C5 Si4 Zr1 (space group R3m); DFT-PBEsol; formation energy from the elements: -0.12 eV/atom
PtO2 (space group P63mc), -1% uniaxial strain along [1-100]; HSE06@PBE; computed E_gap: 2.85 eV; vs expt.: PtO2 (P-3m1): band gap 1.3 eV (film, optical)
Co1 Ge1 Ti1 (space group P-62m), +1.2% biaxial strain in the (11-20) plane; DFT-PBE; cell parameter a: 6.211 Å; lattice parameter c: 3.802 Å; mass density: 7.120 g/cm^3; mean nearest-neighbour distance: 2.471 Å; shortest center-to-vertex distance in the Co coordination polyhedron: 2.382 Å; maximum first-shell bond length around cobalt: 3.025 Å; vs expt.: unstrained Co1 Ge1 Ti1 (Fe2P type, hexagonal, P-62m): a = 6.222, c = 3.727 Å (X-ray diffraction)
ZrVMoSi6 (space group P2); MACE-MPA-0 (machine-learned potential) (remark: without LO-TO splitting); top zone-centre optical mode: 395 1/cm
O6 Pb2 Sn1 Zr1 (space group P4/mmm); DFT-PBEsol; mean atomic volume: 13.9 Å³ per atom
ordered In0.25Ga0.75Se (space group P3m1); PBE+D3(BJ); cell parameter a: 3.833 Å; lattice parameter c: 16.19 Å; mass density: 5.160 g/cm^3; mean nearest-neighbour distance: 2.517 Å
Mo1 N2 V1 (space group P-3m1); DFT-PBEsol; cell parameter a: 2.780 Å; lattice parameter c: 5.443 Å; mass density: 7.974 g/cm^3; mean nearest-neighbour distance: 2.079 Å; shortest center-to-vertex distance in the V coordination polyhedron: 2.053 Å; maximum first-shell bond length around vanadium: 2.053 Å
B32 LiAl, +0.75% biaxial strain in the (001) plane; DFT-PBEsol (remark: without LO-TO splitting); top zone-centre optical mode: 367 1/cm
ordered Sc0.5In0.5N (space group Pna2_1); DFT-PBE; mass density: 5.125 g/cm^3; mean nearest-neighbour distance: 2.125 Å; cell parameter a: 6.161 Å; lattice constant b: 7.097 Å; lattice parameter c: 5.566 Å; average In-site bond length (4 nearest neighbors): 2.187 Å
rutile GeO2 (space group P4_2/mnm); PW91; computed smallest direct gap: 1.609 eV; vs expt.: optical gap 5.35 eV (rutile, direct-allowed transition)
WMoS4, sheet, +1% biaxial strain in its plane; rev-vdW-DF2 (remark: without LO-TO splitting); top zone-centre optical mode: 449 1/cm
H2 O5 S1 Zn1 (space group P-1), -3.6% biaxial strain in the (100) plane; PBEsol+D3(BJ); mean atomic volume: 8.9 Å³ per atom; vs expt.: unstrained H2 O5 S1 Zn1 (C2/c): volume 9.83 Å³/atom (diffraction)
Cu2NiAg (space group R3m); DFT-PBEsol; density of states N(E) averaged over approximately EF ± 0.2 eV: 0.540 states/eV per atom; mean carrier speed at the Fermi energy: 5.352 10⁵ m/s; ħω_p (directional average): 6.037 eV; intraband plasma energy for polarisation parallel to the basal plane: 6.189 eV; Drude plasma frequency for light polarized along c: 5.722 eV; product of resistivity and electron mean free path, averaged over directions: 8.054 10⁻¹⁶ Ω m²
Se4 Ta1 Te4 W3 (space group Pmm2); PBE+D3(BJ); formation energy from the elements: -0.38 eV/atom
Ag1 O1 (space group P4_2/mmc), +1.5% biaxial strain in the (001) plane; DFT (LDA); mean atomic volume: 14.0 Å³ per atom; vs expt.: unstrained Ag1 O1 (C2/c): volume 13.33 Å³/atom (diffraction)
O5 Ti1 W1 (space group Pmn2_1); MACE-MPA-0 (machine-learned potential); bulk modulus B: 146 GPa
Pd2GeSi (space group Pmma); DFT (LDA) (remark: doubtful: it includes the strain energy of another functional's geometry); formation energy from the elements: -0.47 eV/atom
AuAl2Bi2 (space group C2/c); DFT-PBE (remark: doubtful: it includes the strain energy of another functional's geometry); formation energy from the elements: -0.03 eV/atom
In4Ga4SSe7 (space group Pm), +2.4% uniaxial strain along [010]; PBE+D3(BJ); computed smallest direct gap: 0.282 eV
SbB7N8 (space group P-6m2), on the lattice of AlB7N8; DFT-PBE; computed E_gap: 0.00 eV
In1 P1, -2% uniaxial strain along [110]; DFT-PBE; total energy per atom referenced to zero strain: 2.881 meV/atom; uniaxial tensile stress (negative in compression): -1.746 GPa
Cl4 Cu1 Rb2 (space group Cmce); DFT-PBEsol; net spin moment: 0.13 μB per atom
Ca3 Hf2 O9 Zr1 (space group P4/mmm); SevenNet-0 (machine-learned potential); lowest Γ-point phonon frequency excluding acoustic modes (imaginary reported as negative): -157.9 1/cm
Bi1 Sb1 Sn1 Te4, two-dimensional (2D) nanosheet, +1% biaxial strain in its plane; HSE06@PBE; ionization potential: 5.06 eV
Be1 S1 Te1 Zn1 (space group Cm), -1.6% biaxial strain in the (001) plane; DFT-PBEsol; computed E_gap: 1.34 eV
Hg1 Mn1 Se2 (space group R3m); SCAN; maximum local spin moment: 4.449 Bohr magnetons
As1 Sb1 Sr3 (space group Pm-3m); DFT-PBEsol; formation energy from the elements: -0.86 eV/atom
Nb2O5 (space group P2/m); SevenNet-0+D3(BJ) (machine-learned potential); mean atomic volume: 14.3 Å³ per atom; vs expt.: Nb2O5 (C2/c): volume 11.91 Å³/atom (diffraction)
α-quartz SiO2, -2.4% biaxial strain in the (0001) plane; DFT-PBE; total energy per atom referenced to zero strain: 4.728 meV/atom; average in-plane stress (tensile positive): -2.068 GPa
Bi1 Cl2 Li1 S1 (space group Cmcm); r²SCAN+D3(BJ) (remark: doubtful); hole effective mass (harmonic mean over directions): 1.154 m_0
Ge1 Si1 Ta1 (space group I4mm), -2% uniaxial strain along [110]; DFT-PBEsol; DOS(EF): 0.272 states/eV per atom; mean carrier speed at the Fermi energy: 7.755 10⁵ m/s; total energy per atom referenced to zero strain: 7.536 meV/atom; uniaxial tensile stress (negative in compression): -8.061 GPa
TiCoNi2Al2 (space group Amm2), -0.8% uniaxial strain along [010]; DFT-PBEsol; mean atomic volume: 12.2 Å³ per atom